Within LDA, scandium orthotantalate (space group Cmc21, orthorhombic) (remark: doubtful: it includes the strain energy of another functional's geometry) is found to have a formation energy of -3.44 eV per atom.
Li4Cu2GeSb (space group P-4m2, tetragonal) (biaxially strained by +3.6% in the (100) plane) was studied in PBE, where its density of states within about 0.2 eV of the Fermi level equals 0.214 states/eV per atom, its energy relative to the unstrained cell equals 13.91 meV/atom and its mean in-plane stress, positive in tension equals 3.988 GPa.
ZrSi4C3Ge2 (space group P3m1, trigonal) was studied in PBEsol (remark: doubtful), where its density of states within about 0.2 eV of the Fermi level equals 0.285 states/eV per atom.
Within PBE+D3(BJ), LiYPCl (space group R3m, rhombohedral) (biaxially strained by +2.25% in the (0001) plane) is found to have a hole mass (harmonic mean over directions) of 2.448 m_e, an energy relative to the unstrained cell of 6.679 meV/atom and a mean in-plane stress, positive in tension of 2.372 GPa.
Within B3LYP+D3(BJ)-ATM, cubic perovskite YAlO3 (space group Pm-3m) is found to have a computed smallest direct gap of 5.481 eV.
Within MACE-MPA-0 (machine-learned potential), Ag2ZnSnTe4 (space group I-42m) is found to have a lowest optical phonon at the zone centre (negative if imaginary) of 33.94 cm⁻¹.
Bi2V4O11 (space group C2/m) was studied in PBE+U, where its volume equals 12.3 Å³ per atom.
Within r2SCAN, TaTiRu2Rh2Co2 (space group Pmmm) is found to have a density of states within about 0.2 eV of the Fermi level of 0.937 states/eV per atom.
BiSbSeTe2 (space group Cm, monoclinic) (-2.4% strain applied along the [100] axis) was studied in r2SCAN+D3(BJ), where its longest distance from Se to its first shell of neighbours equals 3.256 Å and its mean transverse strain equals 0.506 %.
InGaPAs (space group P3m1, trigonal) (-3% strain applied along the [0001] axis) was studied in PET-OMat-S (machine-learned potential) (remark: without LO-TO splitting), where its highest zone-center phonon frequency equals 339 cm⁻¹.
Ba3SrZr2O8 (space group Amm2, orthorhombic) was studied in PBEsol, where its hole mass (harmonic mean over directions) equals 1.719 m_e.
Within PBEsol, KAgAlF5 (space group Pmmm, orthorhombic) ([001], [100] shear strain component = +3.38%) is found to have a mean distance to the nearest neighbour of 2.030 Å, a shortest distance from K to its first shell of neighbours of 2.746 Å and a longest distance from K to its first shell of neighbours of 2.982 Å.
Ti3SeS2 (space group P-6m2, hexagonal) (-1% strain applied along the [0001] axis) was studied in PBE (remark: doubtful), where its density of states within about 0.2 eV of the Fermi level equals 0.234 states/eV per atom.
yttrium trialuminide (space group Fm-3m, cubic) was studied in WC, where its density of states within about 0.2 eV of the Fermi level equals 0.588 states/eV per atom.
Within PBEsol, SrSnTi2O6 (space group P4/mmm) (at 4 GPa) is found to have a change in volume of -1.998 %.
Cd4S2SeTe (space group P3m1, trigonal) (ordered P3m1 structure with 10% unlike-atom pairs) was studied in PBE+D3(BJ) (remark: doubtful: it includes the strain energy of another functional's geometry), where its energy relative to the P3m1 order with 40% unlike pairs equals -3.376 meV/atom.
rock-salt zirconium(III) nitride was studied in PBE, where its density of states within about 0.2 eV of the Fermi level equals 0.341 states/eV per atom, its mean Fermi velocity equals 10.00 10⁵ m/s, its shear modulus (Hill average) equals 147.1 GPa, its Young's modulus (Hill average) equals 369.0 GPa, its elastic constant C11 equals 524.7 GPa and its elastic constant C12 equals 112.3 GPa. Measurements on it find a shear modulus of 157 GPa (cubic rocksalt), a Young's modulus of 510 GPa (fcc), a C11 of 471 GPa (295 K, neutron scattering) and a C12 of 88 GPa (295 K, neutron scattering).
Within PBE, Ni5Au3 (space group I4/mmm, tetragonal) (biaxially strained by -3% in the (110) plane) is found to have a strain normal to the (110) plane of 3.744 %.
Within PBE+D3(BJ), FeNbAs2Cl2 (space group P-6m2, hexagonal) (biaxially strained by +2% in the (0001) plane) is found to have a strain normal to the (0001) plane of -2.817 %.
antifluorite dilithium telluride (space group Fm-3m, cubic) (+2.25% strain applied along the [001] axis) was studied in rSCAN (remark: without LO-TO splitting), where its highest zone-center phonon frequency equals 299 cm⁻¹.
ZrTi2N3 (space group I4/mmm, tetragonal) (biaxially strained by +2% in the (001) plane) was studied in PBEsol, where its lowest optical phonon at the zone centre (negative if imaginary) equals 186.7 cm⁻¹.
Within PBEsol, a 2D slab of Ga2SeS is found to have an electron affinity of 3.81 eV.
LaYO3 (space group P-3m1) was studied in r2SCAN+D3(BJ), where its hole mass (harmonic mean over directions) equals 7.546 m_e.
MgGe2SnTe5 (space group P3m1, trigonal) (-0.5% strain applied along the [0001] axis) was studied in rev-vdW-DF2, where its lattice constant a equals 4.266 Å, its lattice constant c equals 16.24 Å, its density equals 6.010 g/cm³, its mean distance to the nearest neighbour equals 2.935 Å, its shortest distance from Te to its first shell of neighbours equals 2.832 Å and its longest distance from Te to its first shell of neighbours equals 3.249 Å.